Crystal; Symmetry; System; experimental value; Functional; Remark; Formation energy [eV per atom]
In2PSb; #115; -; -; DFT (PBEsol); -; -0.09
zirconium titanium niobium silicide ZrTiNb2Si4; #47; superlattice period 1 + 1; -; PET-MAD-S 1.6 (machine-learned potential); -; -0.41
ScSbTe3; -; atomically thin sheet; -; PET-MAD-S 1.6+D3(BJ) (machine-learned potential); -; -0.71
barium cadmium bismuth fluoride BaCdBiF; #129; -; -; DFT (PBEsol); doubtful: it includes the strain energy of another functional's geometry; -1.72
strontium calcium cobalt oxide SrCaCo2O4; #123; superlattice period 1 + 1; -; WC; doubtful: it includes the strain energy of another functional's geometry; -1.91
Ba4TeSe3; #221; -; -; PET-OMat-S (machine-learned potential); -; -1.96
zirconium disulfide (ZrS2); -; atomically thin sheet; -; SevenNet-0+D3(BJ) (machine-learned potential); -; -1.51
KLaSb; Imm2; -; -; LAK; doubtful: it includes the strain energy of another functional's geometry; -0.64
magnesium metasilicate (MgSiO3); #12; -; MgSiO3 (I): formation enthalpy -1548.9 kJ/mol (298.15 K, HF solution calorimetry); DFT (PBE); -; -2.57
BiSbSeTe2; -; atomically thin sheet; -; MACE-MPA-0+D3(BJ) (machine-learned potential); -; -0.18
PdPtGeSi; Pmn21; 2 + 2 superlattice; -; DFT (PBEsol); -; -0.60
tetragonal tungsten disilicide; #139; -; formation enthalpy -22 kcal/mol (C11 tetragonal); LAK; doubtful: it includes the strain energy of another functional's geometry; -0.22
Mg2TeSe; #129; superlattice period 2 + 2; -; DFT (PBE); -; -0.99
cesium silver gold oxide Cs2AgAuO2; #38; superlattice period 2 + 2; -; r2SCAN meta-GGA; -; -0.91
TiMo2RuCN; Imm2; 1 + 1 superlattice; -; DFT (PBEsol); -; -0.38
RhGe; Pnma; -; formation enthalpy -110 kJ/mol, or -0.59 eV per atom (by direct synthesis calorimetry); DFT (PBEsol); -; -0.59
K4Ag2AsP; C2/m; 2 + 2 superlattice; -; DFT (PBE); -; -0.39
Al3Ga3P4As2; #8; superlattice period 2 + 2; -; PBEsol+D3; -; -0.43
BaPBr; #9; -; -; DFT (PBEsol); -; -0.97
Be2YNbSiGe; #156; superlattice period 1 + 1; -; PET-OMAD-S (machine-learned potential); -; -0.58
tantalum tin selenide TaSnSe4; #10; -; -; DFT (PBE); doubtful: it includes the strain energy of another functional's geometry; -0.53
FeCo2CSn; #123; -; -; r2SCAN meta-GGA; doubtful: it includes the strain energy of another functional's geometry; 0.15
SnPbGeSi; Pmm2; 1 + 1 superlattice; -; SevenNet-0 (machine-learned potential); -; 0.27
Sr2ZrTiO6; Pmm2; -; -; DFT (PBEsol); -; -3.27